Compound  Symmetry  System  Theory  Remark  Result  expt.
olivine-type Tm$_2$ZnS$_4$  -  -  B3LYP  -  formation energy -2.00 eV per atom  -
L12 LuPd$_3$  -  -  PET-OMat (a learned potential that was trained on PBE), at its own relaxed structure and not DFT's  -  volume 16.9 Å³ per atom  volume 16.43 Å³/atom (diffraction)
chalcopyrite cadmium tin diarsenide  -  -  r2SCANh  -  isotropic shear modulus 27.0 GPa; isotropic Young's modulus 70.1 GPa; isotropic Poisson's ratio 0.296; elastic constant C11 81.2 GPa; elastic constant C12 44.9 GPa; elastic constant C13 46.0 GPa  Young's modulus 75 GPa
K$_3$Cu$_3$Th$_2$S$_7$  Cmcm  -  DFT (PBE)  -  calculated least direct gap 1.40 eV  optical gap 2.49 eV (at an unstated temperature, by optical spectroscopy)
A-type dipraseodymium trioxide  -  -  revPBE+D3  4f levels left out  calculated least direct gap 4.18 eV  -
hcp elemental thallium  -  -  BLYP  -  isotropic shear modulus 3.27 GPa; isotropic Young's modulus 9.24 GPa; isotropic Poisson's ratio 0.414; elastic constant C11 18.9 GPa; elastic constant C12 15.9 GPa; elastic constant C13 16.1 GPa  shear modulus 2.67 GPa, Young's modulus 15.3 GPa (single crystal, Hill average of measured single-crystal constants), Poisson's ratio 0.45 (polycrystal, 295 K), C11 40.83 GPa (alpha, hcp, single crystal, 295 K, adiabatic), C12 35.4 GPa (single crystal, 300 K, ultrasonic pulse-echo), C13 29 GPa (single crystal, 300 K)
TiBr4  Pa-3  -  r2SCAN0  -  formation energy -1.45 eV per atom  formation enthalpy -616.5 kJ/mol (powder, 298.15 K, calorimetry of the direct reaction of titanium with bromine)
Ba2TbNbO6  I4/m  -  B3LYP  -  volume 15.6 Å³ per atom  volume 15.19 Å³/atom (diffraction)
rhombohedral gallium(III) fluoride  -  -  r2SCAN meta-GGA  -  lattice constant a 4.949 Å; lattice constant c 13.127 Å  a = 5, c = 12.97 Å (VF3 type)
Co3Sn2S2  R-3m  -  BEEF-vdW  -  spin moment of Co 0.38 μB  ordered moment 0.32 μB (rhombohedral shandite-type, kagome Co layers, single crystal, for Co, 2 K, bulk magnetization)
sulvanite Cu3NbS4  P-43m  -  vdW-DF-cx  -  lattice constant a 5.432 Å  a = 5.501 Å (powder XRD)
tetragonal TlSe  I4/mcm  -  HSEsol  -  calculated least direct gap 0.95 eV  smallest direct gap 0.99 eV (in the basal plane, polarised optical measurement)
beta-gallium monosulfide  P6$_3$/mmc  -  B3LYP  it relaxed far from the starting structure; from a calculation that gave no moduli  elastic constant C11 76.3 GPa; elastic constant C12 17.4 GPa; elastic constant C13 0.1 GPa; elastic constant C33 1.3 GPa; elastic constant C44 0.0 GPa; elastic constant C66 29.5 GPa  C11 157 GPa (β, single crystal, Brillouin scattering), C12 33.2 GPa (β, single crystal, Brillouin scattering), C13 14.3 GPa (single crystal), C33 36 GPa (295 K, ultrasound), C44 12 GPa (single crystal), C66 44.3 GPa (Brillouin scattering by Polian et al.)
β-NaFeO2-type lithium indium disulfide  -  -  revPBE  -  volume 24.3 Å³ per atom  volume 22.43 Å³/atom (diffraction)
Mn$_5$Si$_3$O$_{12}$ garnet  -  -  HSE06 hybrid DFT  -  isotropic shear modulus 60.3 GPa; isotropic Young's modulus 159 GPa; isotropic Poisson's ratio 0.321  -
Be$_3$Mn$_4$Si$_3$O$_{12}$S  P$\bar{4}$3n  -  HSE06 hybrid DFT  -  bulk modulus 122 GPa  bulk modulus 111 GPa (helvite, single crystal, single-crystal compression)
TbMnO3  Pnma  -  HSEsol  4f moments left out  spin moment of Mn 3.24 μB  ordered moment 3.9 μB (single crystal, for Mn, 15 K, neutron diffraction)
Nb$_2$CAs MAX phase  -  -  vdW-DF-cx  -  volume 14.1 Å³ per atom  -
Li$_2$WO$_3$(TeO$_3$)  P2$_1$/c  -  AM05  -  lattice constant a 5.374 Å; lattice constant b 13.072 Å; lattice constant c 8.555 Å; cell angle β 125.14 degrees  -
LiCa$_3$OsO$_6$  R$\bar{3}$c  -  BEEF-vdW  -  lattice constant a 9.398 Å; lattice constant c 10.868 Å  a = 9.274, c = 10.78 Å (290 K, diffraction)
wolframite-type zinc tungsten oxide  -  -  SCAN  -  formation energy -2.12 eV per atom  formation enthalpy -1230.9 kJ/mol, or -2.1262 eV/atom (monoclinic, 298 K)
Fe$_2$BP$_3$O$_{12}$  P6$_3$/m  -  rev-vdW-DF2  -  formation energy -2.05 eV per atom  -
iron thiophosphate  C2/m  cell and ions relaxed in r2SCAN+rVV10  B3LYP  -  calculated least direct gap 2.80 eV  -
WTe2  Pmn21  -  HSE06, corrected for spin-orbit coupling  -  calculated band gap 0.00 eV  WTe2 (1T' monolayer, Pmn21): band gap 0.06 eV (monolayer, film, doped, ARPES)
magnesium dibromide  P$\bar{3}$m1  -  OFR2  -  lattice constant a 3.798 Å; lattice constant c 6.334 Å  a = 3.841 Å (CdI2 type)
lacunar spinel GaV$_4$Se$_8$  F$\bar{4}$3m  -  AM05  -  net magnetic moment 0.07 μB per atom  GaV4Se8 (rhombohedral lacunar spinel, R3m): saturation moment per atom 0.06462 μB (single crystal, in a saturating field, SQUID magnetometry)
Ba2SmInTe5  Cmc21  on the r2SCAN+rVV10 structure  DD-r2SCANH  4f levels left out  calculated least direct gap 1.62 eV  -
rock salt vanadium(II) oxide  -  -  PET-OMATPES (a learned potential that was trained on r2SCAN), at its own relaxed structure and not DFT's  -  volume 10.4 Å³ per atom  volume 8.57 Å³/atom (diffraction)
tetrapotassium hexaniobate  Pna2$_1$  -  r2SCAN+D4  -  highest phonon at Γ with LO-TO splitting 942 cm⁻¹  -
zero-dimensional perovskite tetracesium lead hexabromide  R$\bar{3}$c  -  HSE06 hybrid DFT  -  lattice constant a 13.979 Å; lattice constant c 17.482 Å  a = 13.695, c = 17.303 Å (single crystal, single-crystal X-ray diffraction)
siderite (iron(II) carbonate)  R$\bar{3}$c  -  HSEsol  -  elastic constant C33 151 GPa; elastic constant C44 43.5 GPa; elastic constant C66 58.6 GPa  C33 125 GPa (by Brillouin spectroscopy), C44 41 GPa (by Brillouin spectroscopy), C66 59 GPa (give or take 3, by Brillouin spectroscopy)
tantalum(IV) chloride  C2/m  -  BLYP  -  lattice constant a 20.733 Å; lattice constant b 6.984 Å; lattice constant c 13.783 Å; cell angle β 131.41 degrees  a = 11.898, b = 6.775, c = 8.145 Å (diffraction cell quoted from ICSD 402406, on the paper's own axes)